Simulation summary

Calculations on B2 Ir3 U1 in P6/mmm (under uniaxial strain of +1% in the [0001] direction) with r2SCAN meta-GGA yield a mean atomic volume of 13.6 A^3/atom. In experiments on unstrained B2 Ir3 U1 (P6/mmm), the volume is 13.24 Å³/atom (diffraction).

Calculations on Ge2 Se1 Sn1 Te2 in I4/mmm with r2SCAN meta-GGA yield a mean atomic volume of 26.9 A^3/atom.

With r²SCAN+rVV10, we obtain for Al1 B5 N3 P3 in Amm2 a mean atomic volume of 12.4 A^3/atom.

Calculations on Ge3 Ti2 W1 in Amm2 with PET-OMat-S (machine-learned potential) yield a mean atomic volume of 15.9 A^3/atom.